Simulation summary

Ti₂TaAlIr₄Ru₈ (space group Fmm2) by MACE-MPA-0 (machine-learned potential) (remark: without LO-TO splitting) -> ω_max(Γ) 262 1/cm
SbS (space group P3̄m1), with the lattice vectors of BiS by rev-vdW-DF2 -> mean density of states in a window of roughly ±0.4 eV centred on EF 0.156 states/eV per atom
CoPd₃Au₂Sn₈ (space group Pm) by r2SCAN+rVV10 (remark: doubtful: it includes the strain energy of another functional's geometry) -> formation enthalpy -0.28 eV per atom
SrAuBi (space group P6₃/mmc) by PET-OMat-S (machine-learned potential) -> shear modulus (VRH average) 20.64 GPa, isotropic Young's modulus in the Voigt–Reuss–Hill (VRH) scheme 53.32 GPa, second-order elastic constant C11 98.55 GPa, second-order elastic constant C12 51.93 GPa, second-order elastic constant C13 19.04 GPa, second-order elastic constant C33 48.15 GPa
AlNb₂Mo (space group Fm3̄m) by PET-OMat-S (machine-learned potential) -> relative energy E_rel (reference: Immm structure) 52.31 meV atom⁻¹
CoIn₈ (space group P6̄2m), biaxially strained by -1.5% in the (0001) plane by PBEsol (remark: doubtful) -> elastic strain energy 1.723 meV atom⁻¹
LiAgWO₄ (space group I4̄) by HSE06 -> computed energy band gap 4.22 eV
V5S4 (space group I4/m) by MACE-MPA-0 (machine-learned potential) -> mean atomic volume 14.1 A^3/atom; vs expt.: volume 14.47 Å³/atom (diffraction)
Rh₄CuZnGa₂ (space group I4mm) by r²SCAN -> crystallographic density Dx 10.64 g/cm3, ⟨dNN⟩ 2.570 angstrom, lattice parameter a 5.965 angstrom, lattice parameter c 11.93 angstrom
Pb3Hf2S7 (space group I4/mmm) by HSE06 (remark: doubtful: the result may have an error that comes from the set-up or the analysis) -> average electron effective mass 0.29 mₑ
Ca₂ScSbO₆ (space group Fm3̄m) by G0W0+BSE -> n(589 nm) with excitonic effects 1.977
CoPd₂Zn (space group P4mm), biaxially strained by -0.75% in the (001) plane by MVS -> magnetic moment per atom 0.49 μ_B/atom
CdHg₂Zn₃Se₆ (space group Pmm2) by SCAN+rVV10 (remark: doubtful: it includes the strain energy of another functional's geometry) -> formation enthalpy -0.53 eV per atom
MgHgPb₂P₄ (space group I4̄) by PBEsol -> shear modulus (VRH average) 23.14 GPa, isotropic Young's modulus in the Voigt–Reuss–Hill (VRH) scheme 60.95 GPa, second-order elastic constant C11 73.94 GPa, second-order elastic constant C12 47.13 GPa, second-order elastic constant C13 45.56 GPa, second-order elastic constant C33 75.62 GPa
Zr₆SiP₂ (space group P6̄2m) by r2SCAN+D3(BJ)+SOC -> mean atomic volume 18.8 A^3/atom
MoMnFeZn (space group F4̄3m), with the lattice vectors of MoMnFeAl by PBEsol+DMFT -> largest screened d-shell local moment in the paramagnetic phase 0.958 μB, max. d-shell μ_inst 2.171 μB, quasiparticle mass enhancement factor m*/mb 1.780
Sn₂ZnO₃ (space group P2₁/m) by rev-vdW-DF2 -> hole effective mass mh* harmonically averaged over directions 0.885 mₑ
Na2NiO2 (space group Immm), -0.5% biaxial strain in the (100) plane by PBEsol -> average electron effective mass 1.16 mₑ
K2CdGe (space group Cmcm), at 1 GPa by SCAN+rVV10 -> mean atomic volume 31.1 A^3/atom
CSe₂ (space group P4₂/mnm) by HSE06+BSE -> ground-state direct-exciton binding energy 2.227 eV, optical gap (lowest bright exciton) 2.618 eV
TiNb₄Pt₃ (space group Cmmm) by r²SCAN -> formation enthalpy -0.59 eV per atom
CTe₂ (space group Pbcn), under 0.5 GPa pressure by LDA -> average electron effective mass 0.45 mₑ
Ba₂Bi₂O₅ (space group P2₁/c), +0.75% axial strain in the [010] direction by r²SCAN -> lattice parameter a 7.399 angstrom, unit-cell edge length b 7.598 angstrom, lattice parameter c 6.131 angstrom, crystallographic density Dx 7.569 g/cm3, ⟨dNN⟩ 2.215 angstrom, shortest bond length from Ba to its first coordination sphere 2.590 angstrom; vs expt.: Ba2Bi2O5 (P21/c): a = 7.341, b = 7.579, c = 6.072 Å (synchrotron X-ray and neutron powder diffraction, on the paper's own axes)
trigonal Se, +1.5% shear deformation between [112̄0] and [0001] by HSE06+D3 -> ⟨dNN⟩ 2.349 angstrom, shortest bond length from Se to its first coordination sphere 2.349 angstrom, distance from selenium to the furthest atom in its first coordination sphere 2.351 angstrom